Simulation summary

We ran GGA-PBEsol on Cs2AuBr in P4/mmm (in the Cs2AuCl lattice) (remark: without LO-TO splitting) and found that its highest Γ-point phonon frequency is 90 cm^-1.
We ran HSE12s on LuZrZnCd in I4/mmm and found that its calculated bandgap is 0.00 eV.
We ran r²SCAN on BaYAgSTeSe in Cmc21 and found that its hole effective mass mh* harmonically averaged over directions is 0.460 m₀, its polycrystalline shear modulus in the Voigt-Reuss-Hill approximation is 26.86 GPa, its Young's modulus (Voigt–Reuss–Hill average) is 67.58 GPa, its highest Γ-point phonon frequency of the simulation cell is 239.7 cm^-1, its enthalpy of mixing ΔH_mix from the Cmcm end members BaYAgSSe2 and BaYAgSTe2 is 6.559 meV/atom and its Poisson's ratio (Hill) is 0.258.
We ran LDA on zinc-blende BAs and found that its atomic volume is 13.3 Å³ per atom. Experimentally, it has a volume of 13.63 Å³/atom (diffraction).
When CdHg5S4Te2 in P3m1 (ε_[11-20] = +1%, uniaxial) is calculated with r²SCAN, the atomic volume is 29.0 Å³ per atom.
We ran GGA-PBEsol on KNa2P in R3m and found that its formation enthalpy is -0.26 eV per atom.
When Ru6Ge2Si in P-6 (in the Pd6Ge2Si lattice) is calculated with SOGGA, the electronic density of states near the Fermi level (within about 0.2 eV) is 1.571 states/eV per atom.
We ran rev-vdW-DF2 on GaAl3P2Sb2 in P-4m2 (remark: doubtful: the pseudopotential, basis or grid may have caused an error) and found that its lowest q = 0 optical phonon frequency ν_opt (minus sign if imaginary) is -143.5 cm^-1.
When VGe in P213 is calculated with HISS, the atomic volume is 13.7 Å³ per atom.
When Zn3Al3Sb2AsSe3 in Cm is calculated with HSE06, the formation enthalpy is -0.62 eV per atom.
When PdSnS2 in R-3m (on the lattice of PdSnSe2) is calculated with SG4, the calculated bandgap is 0.00 eV.
We ran r²SCAN on SnSi7 in Amm2 and found that its atomic volume is 21.7 Å³ per atom.